Calculations on strontium nickel copper antimonide (Sr2NiCuSb2) (P-6m2) ((0001) plane strained biaxially by -1.2%) with r²SCAN yield a lattice constant a of 4.353 Å, a lattice constant c of 9.267 Å, a density of 5.908 g/cm³, a mean distance to the nearest neighbour of 2.806 Å, a shortest distance from Cu to its first shell of neighbours of 2.513 Å and a longest distance from Cu to its first shell of neighbours of 2.513 Å.
Calculations on ordered HgS0.75Se0.25 (Pmn2_1) with PBEsol yield a lattice constant a of 8.403 Å, a lattice constant b of 7.275 Å, a lattice constant c of 6.857 Å, a density of 7.745 g/cm³ and a mean distance to the nearest neighbour of 2.555 Å.
Calculations on Sc4SnC2Se (P-6m2) with r²SCAN yield a lattice constant a of 3.444 Å, a lattice constant c of 13.54 Å, a density of 4.794 g/cm³ and a mean distance to the nearest neighbour of 2.481 Å.
Calculations on BaTaO3 (Pm-3m) with r²SCAN yield a lattice constant a of 4.096 Å, a density of 8.853 g/cm³, a mean distance to the nearest neighbour of 2.217 Å and a mean distance from Ta to its 6 nearest neighbours of 2.048 Å.
Experiment gives unstrained TiO (P-62m) a = 4.994, c = 2.877 Å (single crystal, X-ray diffraction). Experiment gives unstrained TiO (fcc, Fm-3m) a density of 4.95 g/cm³. With r²SCAN, we obtain for ε-TiO ((0001) plane strained biaxially by +4.5%) a lattice constant a of 5.202 Å, a lattice constant c of 2.796 Å, a density of 4.856 g/cm³, a mean distance to the nearest neighbour of 2.060 Å, a shortest distance from Ti to its first shell of neighbours of 2.024 Å and a longest distance from Ti to its first shell of neighbours of 2.131 Å.
With r²SCAN, we obtain for magnesium zinc oxide (Mg2ZnO3) (Immm) (-0.8% axial strain in the [001] direction) a lattice constant a of 2.991 Å, a lattice constant b of 4.233 Å, a lattice constant c of 8.886 Å, a density of 4.781 g/cm³, a mean distance to the nearest neighbour of 2.091 Å and a shortest distance from Mg to its first shell of neighbours of 2.083 Å.
Calculations on intermetallic Pt6SnPb5 (R32) ((0001) plane strained biaxially by -0.75%) with r²SCAN yield a lattice constant a of 7.375 Å, a lattice constant c of 16.62 Å, a density of 14.80 g/cm³, a mean distance to the nearest neighbour of 2.766 Å, a shortest distance from Pb to its first shell of neighbours of 2.776 Å and a longest distance from Pb to its first shell of neighbours of 2.896 Å.
Calculations on calcium platinum germanide (CaPtGe) (P6_3/mmc) with r²SCAN yield a lattice constant a of 4.259 Å, a lattice constant c of 8.119 Å, a density of 8.015 g/cm³ and a mean distance to the nearest neighbour of 2.702 Å.
Calculations on GePb2Si2C4Sn (P1) (-0.5% axial strain in the [001] direction) with HSE06 yield a lattice constant a of 5.092 Å, a lattice constant b of 6.038 Å, a lattice constant c of 6.154 Å, a density of 7.400 g/cm³, a mean distance to the nearest neighbour of 2.046 Å and a shortest distance from Sn to its first shell of neighbours of 2.188 Å.
Calculations on MgMnPt2 (Pmmm) with r²SCAN yield a lattice constant a of 3.516 Å, a lattice constant b of 4.153 Å, a lattice constant c of 4.154 Å, a density of 12.85 g/cm³, a mean distance to the nearest neighbour of 2.721 Å and a shortest distance from Pt to its first shell of neighbours of 2.721 Å.
Calculations on Zn5S4Te (R3m) (at 3 GPa) with HSE06 yield a lattice constant a of 3.882 Å, a lattice constant c of 47.74 Å, a density of 4.659 g/cm³, a mean distance to the nearest neighbour of 2.343 Å, a shortest distance from S to its first shell of neighbours of 2.295 Å and a longest distance from S to its first shell of neighbours of 2.354 Å.
Calculations on intermetallic Ta5Ru (Cmmm) with r²SCAN yield a lattice constant a of 4.649 Å, a lattice constant b of 13.75 Å, a lattice constant c of 3.215 Å, a density of 16.25 g/cm³, a mean distance to the nearest neighbour of 2.774 Å and a shortest distance from Ru to its first shell of neighbours of 2.742 Å.
Experiment gives CuBr (F-43m) at ambient pressure a density of 5.05 g/cm³. Experiment gives CuBr (cubic, F-43m) at ambient pressure a = 5.68 Å. With HSE06, we obtain for gamma-CuBr (F-43m) (at 2 GPa) a lattice constant a of 5.653 Å, a density of 5.274 g/cm³, a mean distance to the nearest neighbour of 2.448 Å, a shortest distance from Br to its first shell of neighbours of 2.448 Å, a longest distance from Br to its first shell of neighbours of 2.448 Å and a change in volume of -4.601 %.
Calculations on Ge3S5Se (Cm) with r²SCAN+rVV10 yield a lattice constant a of 13.33 Å, a lattice constant b of 3.444 Å, a lattice constant c of 8.428 Å, a density of 4.136 g/cm³, a mean distance to the nearest neighbour of 2.413 Å and a β of the conventional cell of 108.5 °.
With r²SCAN, we obtain for ordered Sc0.5In0.5N (Pmmn) (under 2 GPa) a lattice constant a of 3.250 Å, a lattice constant b of 4.581 Å, a lattice constant c of 6.426 Å, a density of 6.518 g/cm³, a mean distance to the nearest neighbour of 2.251 Å and a shortest distance from N to its first shell of neighbours of 2.220 Å.
Experiment gives Ba2SiO4 (Pnma) a = 7.507, b = 5.811, c = 10.22 Å (powder XRD, on the paper's own axes) and a density of 5.4 g/cm³. With HSE06, we obtain for orthorhombic Ba2SiO4 (Pnma) a lattice constant a of 7.496 Å, a lattice constant b of 5.811 Å, a lattice constant c of 10.29 Å, a density of 5.434 g/cm³, a mean distance to the nearest neighbour of 1.922 Å and a mean distance from Si to its 4 nearest neighbours of 1.635 Å.